Computed values

[DFT-LDA] TaCrAlC (P-3m1), at 20 GPa: electronic density of states near the Fermi level (within about 0.2 eV) = 0.377 states/eV per atom
[r2SCAN+rVV10] PbSi4C4Sn (Imm2): electronic density of states near the Fermi level (within about 0.2 eV) = 0.156 states/eV per atom
[r2SCAN+SOC] LaIr5 (P6/mmm): electronic density of states near the Fermi level (within about 0.2 eV) = 1.192 states/eV per atom
[MS2] Sr2HfRuO6 (strontium hafnium ruthenium oxide) (C2/m): electronic density of states near the Fermi level (within about 0.2 eV) = 0.213 states/eV per atom, spin polarization around the Fermi energy = -99.75 %, largest atomic spin magnetic moment = 1.435 μ_B
[r2SCAN meta-GGA] NiB (nickel monoboride) (P63/mmc), ε_biax = +3% in the (0001) plane: electronic density of states near the Fermi level (within about 0.2 eV) = 0.506 states/eV per atom, average electron speed at the Fermi level = 4.060 10⁵ m/s, E(ε) − E(0) = 12.55 meV atom⁻¹, mean in-plane stress σ∥ (positive = tensile) = 8.018 GPa
[DFT-LDA] InB3N4 (P-6m2): electronic density of states near the Fermi level (within about 0.2 eV) = 0.080 states/eV per atom
[RPBE+D3] Hg-In compound HgIn (R-3m): electronic density of states near the Fermi level (within about 0.2 eV) = 0.439 states/eV per atom, average electron speed at the Fermi level = 11.91 10⁵ m/s
[DFT-LDA] Pd2Ni2SiGe3 (Pm), ε_biax = -3% in the (001) plane: electronic density of states near the Fermi level (within about 0.2 eV) = 0.328 states/eV per atom
[SCAN] ZrWC2 (Pmm2), -3% uniaxial strain along [001], other dimensions held: electronic density of states near the Fermi level (within about 0.2 eV) = 0.654 states/eV per atom, average electron speed at the Fermi level = 3.232 10⁵ m/s
[GGA-PBE] rock-salt CrN (Fm-3m) (remark: not the ground state): electronic density of states near the Fermi level (within about 0.2 eV) = 1.159 states/eV per atom, average electron speed at the Fermi level = 2.150 10⁵ m/s, spin polarization around the Fermi energy = 71.50 %, largest atomic spin magnetic moment = 2.415 μ_B; vs experiment: ordered moment 2.4 μB (for Cr, in the orthorhombic phase below the Néel point, by neutron diffraction)
[GGA-PBEsol] ScCrInC (P-6m2), on the lattice of ScNbInC: electronic density of states near the Fermi level (within about 0.2 eV) = 0.728 states/eV per atom, spin polarization around the Fermi energy = 19.70 %, largest atomic spin magnetic moment = 1.766 μ_B
[PBE+SOC] ordered Ni3Ge0.5Si0.5 (P4/mmm) (remark: doubtful): electronic density of states near the Fermi level (within about 0.2 eV) = 0.471 states/eV per atom